{"formula": "hexagonal tribromoborane (BBr3)", "sg": "P63/m, no. 176", "xc": "BLYP", "remark": "doubtful: it relaxed to a cell whose proportions differ from the given one's by over 8%", "DOS within ~0.2 eV of E_F [states/eV per atom]": 0.508}
{"formula": "cinnabar-type mercury telluride", "xc": "r2SCAN", "Debye temperature (elastic) [K]": 111.8, "lab value": "HgTe (F-43m): Debye temperature = 138 K"}
{"formula": "orthorhombic ordered Mg0.75Zn0.25O", "sg": "Cmmm, no. 65", "xc": "PBEsol", "total energy minus that of the C2/m configuration in which 42% of pairs are unlike [meV/atom]": 0.784}
{"formula": "FeTaP2I2", "sg": "P-6m2", "case": "+1.6% biaxial strain in the (0001) plane, other dimensions held", "xc": "vdW-DF-cx", "magnetic moment [μB per atom]": 0.24}
{"formula": "HfSi5Ge6", "sg": "P3m1", "xc": "PET-MAD-S 1.6 (machine-learned potential)", "C11 [GPa]": 109.1, "C12 [GPa]": 51.91, "C13 [GPa]": 49.39, "C33 [GPa]": 148.4, "C44 [GPa]": -121.1}
{"formula": "NiAs-type nickel(II) telluride", "sg": "P63/mmc, no. 194", "xc": "vdW-DF-cx", "volume [Å^3/atom]": 18.0, "lab value": "volume = 18.15 Å³/atom (diffraction)"}
{"formula": "AlNbC2", "sg": "R-3m", "xc": "MACE-MPA-0 (machine-learned potential)", "remark": "without LO-TO splitting", "highest phonon wavenumber at q = 0 (without LO–TO splitting) [cm⁻¹]": 638}
{"formula": "SnSi3", "sg": "P3m1", "case": "+3.6% uniaxial strain along [1-100]", "xc": "r2SCAN", "average lateral strain [%]": -0.659}
{"formula": "hexagonal HfCd2", "sg": "P63/mmc, no. 194", "xc": "PET-MAD-S 1.6 (machine-learned potential)", "volume [Å^3/atom]": 20.6}
{"formula": "trigonal Cu2GaScO4", "sg": "P-3m1, no. 164", "xc": "HSE06", "calculated E_g (direct) [eV]": 3.657}
{"formula": "tetragonal MnCoNi6", "sg": "P4/mmm, no. 123", "xc": "PBE", "magnetic moment [μB per atom]": 1.09}
{"formula": "hexagonal MoTaTe4", "sg": "P-6m2, no. 187", "xc": "rev-vdW-DF2", "formation energy per atom [eV/atom]": -0.27}
{"formula": "trigonal ordered PbGe0.5Sn0.5", "sg": "P3m1, no. 156", "case": "at 3 GPa", "xc": "PBE", "volume [Å^3/atom]": 33.7}
{"formula": "monoclinic ordered SiS0.5Se1.5", "sg": "C2, no. 5", "xc": "MACE-MPA-0 (machine-learned potential)", "volume [Å^3/atom]": 26.5}
{"formula": "GeSi2N4", "sg": "Imma", "case": "+0.8% biaxial strain in the (001) plane", "xc": "PBE", "wavenumber of the lowest-lying optical phonon at the Brillouin zone centre (negative if imaginary) [cm⁻¹]": 170.4}
{"formula": "tetragonal C3Si", "sg": "P-4m2, no. 115", "xc": "PBEsol", "volume [Å^3/atom]": 7.9}